We ran HSE06@PBE on B1 Cs1 Se3 (P2_1/c, #14) (-3% uniaxial strain along [010]) and found that its theoretical energy band gap is 2.6 eV.

When Co1 Ge1 Pt1 Si1 (P2_1, #4) is calculated with LDA (remark: doubtful: it includes the strain energy of another functional's geometry), the formation enthalpy is -0.4 eV per atom.

We ran r2SCAN+rVV10 on Co2 Mo1 Si2 Ti1 (Pmn2_1, #31) and found that its formation enthalpy is -0.7 eV per atom.

We ran MEAM (force field) on rock-salt NbC (Fm-3m) (-1.6% biaxial strain in the (001) plane) and found that its energy relative to the unstrained structure is 11.76 meV per atom and its mean in-plane stress (negative in compression) is -10.27 GPa.

We ran rev-vdW-DF2 on Al2 B4 N5 Sb1 (Amm2, #38) and found that its formation enthalpy is -0.4 eV per atom.

When N2 Ti1 Zr1 (P4/mmm, #123) (-0.5% uniaxial strain along [001]) is calculated with PBE, the cell parameter a is 3.150 Å, the c-axis length is 4.407 Å, the calculated density is 6.344 g/cm³, the avg. NN distance r_NN is 2.204 Å, the shortest Ti nearest-neighbour distance is 2.204 Å and the maximum first-shell Ti–neighbour separation r_max is 2.228 Å.

When O4 Y2 Zn1 (R3m, #160) (-1.5% biaxial strain in the (11-20) plane) is calculated with PBE, the m_e* is 0.39 m₀.

When As1 Cs2 Se1 Y1 (P-6m2, #187) (+0.8% uniaxial strain along [11-20]) is calculated with PBEsol, the lowest optical-branch frequency at the BZ center (negative for an imaginary mode) is -51.24 1/cm.

When monoclinic MnSb2S4 (C2/m) (+0.75% biaxial strain in the (001) plane) is calculated with r2SCAN+rVV10, the maximum first-shell Mn–neighbour separation r_max is 2.642 Å and the out-of-plane strain normal to (001) is -0.925 %.

When Al5 As3 P2 (R3m, #160) (+0.5% biaxial strain in the (0001) plane) is calculated with PBE+D3(BJ), the hole eff. mass (directional harmonic avg.) is 0.291 m₀, the energy relative to the unstrained structure is 0.585 meV per atom and the mean in-plane stress (negative in compression) is 0.856 GPa.

When PbSbAsO6 (P312) (+2% biaxial strain in the (0001) plane, other dimensions held) is calculated with WC, the energy relative to the unstrained structure is 11.95 meV per atom and the mean in-plane stress (negative in compression) is 6.552 GPa.

When Ag6 Si1 Zn1 (Pmm2, #25) (+0.75% biaxial strain in the (001) plane) is calculated with WC, the electronic density of states near the Fermi level (within about 0.2 eV) is 0.239 states/eV per atom, the energy relative to the unstrained structure is 0.941 meV per atom and the mean in-plane stress (negative in compression) is 1.237 GPa.

When LiFe6Ga4 (R-3m) (-4.5% biaxial strain in the (0001) plane) is calculated with MACE-MPA-0 (machine-learned potential), the atomic volume is 12 Å³ per atom.

We ran r2SCAN+D3(BJ) on 2Ha-tantalum diselenide and found that its calculated density is 8.418 g/cm³, its avg. NN distance r_NN is 2.593 Å, its cell parameter a is 3.449 Å, its c-axis length is 12.97 Å and its shortest interatomic distance involving Ta is 2.593 Å. Experiment gives TaSe2 (P63/mmc) a density of 8.66 g/cm³ (2H) and a = 3.437, c = 12.8 Å (powder XRD).

When Co1 Ga1 Na2 O4 (P-3m1, #164) is calculated with PBE, the cell parameter a is 2.975 Å, the c-axis length is 10.68 Å, the calculated density is 4.841 g/cm³, the avg. NN distance r_NN is 2.093 Å, the shortest Co nearest-neighbour distance is 1.968 Å and the maximum first-shell Co–neighbour separation r_max is 1.968 Å.

We ran PBE on BST50 (P4/mmm, #123) (+2.4% biaxial strain in the (100) plane) and found that its atomic volume is 13 Å³ per atom.

When In5AlP6 (Cm) (+3% uniaxial strain along [001]) is calculated with rVV10, the theoretical E_g^dir is 0.677 eV.

When hexagonal diamond silicon (+2.4% biaxial strain in the (0001) plane) is calculated with LDA, the lowest optical-branch frequency at the BZ center (negative for an imaginary mode) is 95.06 1/cm.

We ran TPSS on WSSe (P2/m) (on the lattice of CrSSe) and found that its electronic density of states near the Fermi level (within about 0.2 eV) is 0.317 states/eV per atom.

When BN (P-6m2) (+3% uniaxial strain along [11-20]) is calculated with GW (G₀W₀@PBE), the theoretical energy band gap is 5.8 eV. In the lab, unstrained BN (P-6m2) shows an optical gap of 6.04 eV (deep-UV cryogenic micro-photoluminescence of the exciton).

When AlBN2 (P3m1) (-3% uniaxial strain along [11-20]) is calculated with PBEsol+D3(BJ), the hole eff. mass (directional harmonic avg.) is 0.867 m₀, the energy relative to the unstrained structure is 9.284 meV per atom and the uniaxial stress (+ tensile, − compressive) is -12.48 GPa.

We ran PBEsol on an atomically thin sheet of tin telluride (+1.5% uniaxial strain in its plane, at right angles to a shortest lattice vector) and found that its avg. NN distance r_NN is 2.883 Å, its thickness between the outermost atoms is 3.127 Å, its shortest Sn nearest-neighbour distance is 2.883 Å, its maximum first-shell Sn–neighbour separation r_max is 3.185 Å and its in-plane transverse strain is -0.828 %.

When WVO4 (P-421m) is calculated with MACE-MPA-0 (machine-learned potential) (remark: doubtful: it relaxed to a cell whose proportions differ from the given one's by over 8%), the atomic volume is 12 Å³ per atom.

When FeBiI (Pmn21) (-1.5% uniaxial strain along [001]) is calculated with PBEsol, the maximum first-shell Bi–neighbour separation r_max is 2.661 Å.